Simulation summary

InB3N4 in Pmm2, at 1.5 GPa by rev-vdW-DF2 => mean atomic volume 10.0 Å³ per atom
Sr2ZrSnO6 in I4/m, No. 87, +1.5% (001) biaxial strain by r²SCAN => strain component in the direction normal to (001) -0.862 %
Mg2Cd2CaZnSe6 in Cm, No. 8 by PBEsol => transverse wave speed cT in a polycrystalline solid 1.626 km/s, elastic Debye temperature θD 181.5 K
wurtzite zinc(II) oxide, uniaxially strained by +1% along [0001] by revPBE+D3(BJ) => ΔE vs. the undeformed cell 0.455 meV/atom, uniaxial tensile stress (negative in compression) 1.560 GPa
TaWO4 in Cmmm, No. 65 by LDA => near-Fermi-level density of states (DOS, window half-width ≈ 0.2 eV) 0.460 states/eV per atom
K2TaNbO6 in P4mm by optB88-vdW => harmonic mean of the directional hole effective masses 1.496 m_e
Pt in Fm-3m by LDA => incompressibility 313 GPa; vs experiment: bulk modulus = 280 GPa (isothermal)
ZrNb5 in P2/m, +1.5% uniaxial strain along [010] by PBE => mean atomic volume 18.8 Å³ per atom
sulphur (S) in C2/m, No. 12 by r²SCAN (remark: doubtful) => a 7.096 angstrom, unit cell dimension c 4.828 angstrom, mean S-site bond distance (CN = 6) 2.792 angstrom
Mg14CuCoO16 in P4/mmm, No. 123, biaxially strained by -4.5% in the (001) plane, cell otherwise fixed by PBE => highest spin moment of any atom 0.472 Bohr magnetons
FeCoB2 in Pmc21, No. 26 by MACE-MPA-0 (machine-learned potential) => ΔE vs. P21/m order -2.292 meV/atom
Ge2Sc2S2Te3 in Cm, No. 8, P = 3 GPa by WC => mean atomic volume 24.0 Å³ per atom
GeHfO4 in Cmmm by GW (G0W0 from PBEsol) => computed bandgap 3.20 eV
Fe2Ni in Fd-3m, No. 227 by PBEsol => mean atomic volume 11.3 Å³ per atom
Cs4BiTaCl12 in R-3m, No. 166, biaxially strained by +1% in the (0001) plane, cell otherwise fixed by PBE => computed minimum direct band gap 1.266 eV
BaAlGeH in P3m1, -2.25% uniaxial strain along [0001] by CHGNet 0.3.0 (machine-learned potential) => mean atomic volume 21.7 Å³ per atom; vs experiment: unstrained BaAlGeH (P3m1): volume = 21.32 Å³/atom (300 K, diffraction)
Li6CSe in P-6m2, No. 187, P = 9 GPa by r²SCAN => a 3.863 angstrom, unit cell dimension c 6.886 angstrom, theoretical density 2.475 g/cm3, mean nearest-neighbor separation 2.080 angstrom, distance from carbon to the closest atom in its first coordination shell 1.997 angstrom, longest C bond length in the first coordination shell 1.997 angstrom
ordered Mg0.5Zn0.5O in P3m1, No. 156 by SevenNet-l3i5+D3(BJ) (machine-learned potential) => formation energy -2.08 eV per atom
Al3B3N5P in P3m1, No. 156 by LDA (remark: doubtful: the cell's symmetry or starting geometry may have kept it from a lower structure) => computed minimum direct band gap 1.068 eV
W3MoGe2Si6 in C2/m, No. 12, -2% (100) biaxial strain by PET-OMat-S (machine-learned potential) => mean atomic volume 13.7 Å³ per atom
wurtzite aluminium phosphide in P63mc, No. 186 by GFN1-xTB (tight binding) => Voigt–Reuss–Hill shear modulus 37.06 GPa, Hill Young's modulus EH 94.31 GPa, c11 123.2 GPa, c12 48.68 GPa, c13 34.30 GPa, c33 141.0 GPa
cubic cesium silver antimony bromide, -2% (001) biaxial strain by HSE06@PBE => computed minimum direct band gap 2.681 eV
ordered In0.5Ga0.5N in Cm, No. 8, uniaxially strained by -4.5% along [001] by PET-MAD-S 1.6 (machine-learned potential) => ΔE vs. the undeformed cell 17.32 meV/atom, uniaxial tensile stress (negative in compression) -9.022 GPa
PtSi in Fm-3m by rVV10 => mean atomic volume 16.7 Å³ per atom; vs experiment: PtSi (Pnma): volume = 14.95 Å³/atom (diffraction)
cubic indium(III) phosphide in F-43m, No. 216, +1% (001) biaxial strain by PBE => theoretical density 4.535 g/cm3, mean nearest-neighbor separation 2.588 angstrom, distance from indium to the closest atom in its first coordination shell 2.588 angstrom, longest In bond length in the first coordination shell 2.588 angstrom, strain component in the direction normal to (001) -1.058 %; vs experiment: unstrained InP (zincblende, F-43m): density = 4.78 g/cm³
ruthenium oxide (RuO2), atomically thin sheet by LDA => near-Fermi-level density of states (DOS, window half-width ≈ 0.2 eV) 0.974 states/eV per atom, average in-plane Young's modulus of the sheet 38.99 N/m
CoNi2WO6 in R3, No. 146, P = 4 GPa by PBEsol+U => highest spin moment of any atom 2.638 Bohr magnetons
Sr2Fe2OS2F2 in I4/mmm, No. 139, uniaxially strained by +1% along [100] by PET-OMat-S (machine-learned potential) => ΔE vs. the undeformed cell 0.587 meV/atom, uniaxial tensile stress (negative in compression) 1.093 GPa
Li2NbBiO6 in R-3, No. 148, +2.4% (0001) biaxial strain by PBEsol => strain component in the direction normal to (0001) -2.293 %
PdTe2 in Pa-3 by rVV10 => mean atomic volume 25.8 Å³ per atom; vs experiment: PdTe2 (P-3m1): volume = 23.90 Å³/atom (113 K, diffraction)
TiCu in P3m1, No. 156 by MACE-MPA-0 (machine-learned potential) => softest optical mode frequency at q = 0 (negative if unstable) 46.26 1/cm
ordered In0.5Ga0.5O in P63/mmc, No. 194 by LDA => theoretical density 7.301 g/cm3, mean nearest-neighbor separation 2.046 angstrom, a 2.963 angstrom, unit cell dimension c 12.95 angstrom, mean In-site bond distance (CN = 2) 2.232 angstrom